Relaxed structures from a DFT study of Sn on S's site in CdS (P63mc)

They can include metastable forms and reference structures, such as a clean host or a free molecule. Learned potentials proposed many of the starting structures, and made any amorphous part.

A periodic cell (Cd24S23Sn, charge +2), relaxed in r2SCAN+rVV10:
48
Lattice="8.2872 0 -6.7361 -4.1436 7.1769 -6.7361 4.1436 7.1769 6.7361" pbc="T T T"
Cd 4.526 8.149 -11.71
Cd 4.034 4.81 -10.04
S 4.057 4.753 -7.522
S 1.903 8.29 -7.485
S 6.096 8.346 -7.439
Cd 1.99 5.889 -6.656
Cd 6.109 5.922 -6.679
Cd 3.973 9.505 -6.668
Cd 8.19 9.562 -6.643
Cd 6.132 13.174 -6.579
S 4.044 2.346 -4.212
S -2.092 5.872 -4.179
S 6.112 5.94 -4.154
S 4.119 9.65 -4.163
S 2.038 6.029 -4.143
S 0.007 9.587 -4.149
S 8.169 9.595 -4.125
S 6.177 13.483 -4.023
Cd 0.039 4.718 -3.396
Cd 10.249 8.345 -3.448
Cd 4.033 4.737 -3.327
Cd 2.105 8.421 -3.297
Cd 6.107 8.361 -3.325
Cd 4.157 12.036 -3.311
Sn 6.337 1.703 -3.246
Cd -0.075 11.948 -3.226
Cd 8.226 5.196 -3.136
Cd -1.653 8.134 -3.081
S 2.061 1.096 -0.934
S 10.218 8.312 -0.886
S 4.064 4.718 -0.81
S -0.082 4.841 -0.847
S 6.114 8.291 -0.794
S 1.95 8.358 -0.774
S 4.107 11.875 -0.794
S 8.242 4.737 -0.714
S -0.114 11.962 -0.707
Cd -0.084 2.406 -0.585
Cd 6.111 5.911 0.043
Cd 2.026 5.957 -0.012
Cd 4.053 9.491 0.041
Cd 8.171 9.526 -0.039
Cd 2.052 13.063 -0.028
Cd 3.989 2.369 0.067
S 2.033 5.916 2.529
S 6.149 5.84 2.56
S 4.098 9.5 2.589
Cd 6.168 8.22 3.264

A periodic cell (Cd24S23Sn, charge +4), relaxed in r2SCAN+rVV10 with forces of up to 0.15 eV/Å left:
48
Lattice="8.2872 0 -6.7361 -4.1436 7.1769 -6.7361 4.1436 7.1769 6.7361" pbc="T T T"
Cd 4.298 8.108 -12.129
Sn 2.248 8.394 -10.19
S 1.978 8.33 -7.739
S 4.137 4.692 -7.469
S 6.122 8.398 -7.421
Cd 2.093 5.943 -6.759
Cd 4.001 9.536 -6.702
Cd 6.102 5.992 -6.629
Cd 6.094 12.976 -6.607
Cd 8.246 9.493 -6.539
S -2.388 6.155 -4.292
S 2.08 6.027 -4.245
S 0.064 9.549 -4.209
S 4.104 9.567 -4.195
S 6.092 5.987 -4.125
S 4.229 2.266 -4.049
S 8.242 9.517 -4.02
S 6.056 13.161 -4.025
Cd -0.101 5.016 -3.627
Cd 4.058 4.763 -3.288
Cd 10.286 8.252 -3.314
Cd 2.123 8.362 -3.246
Cd 6.104 8.388 -3.231
Cd -0.1 11.885 -3.238
Cd 3.965 11.868 -3.239
Cd 8.198 11.894 -3.229
Cd 8.2 5.285 -3.112
Cd -1.569 8.18 -3.024
Cd -0.128 2.698 -1.236
S -0.115 5.115 -1.041
S 4.059 4.731 -0.783
S 8.133 4.762 -0.712
S 6.184 8.337 -0.688
S 2.022 8.384 -0.727
S -0.123 11.862 -0.717
S 4.158 11.887 -0.72
S 1.875 1.194 -0.611
S 10.43 8.275 -0.632
Cd 2.033 12.967 -0.152
Cd 4.065 2.373 0.012
Cd 2.027 5.974 0.003
Cd 6.058 5.961 0.144
Cd 4.103 9.493 0.115
Cd 8.278 9.488 0.073
S 2.031 5.892 2.548
S 6.094 5.944 2.681
S 4.092 9.62 2.747
Cd 6.193 8.305 3.398
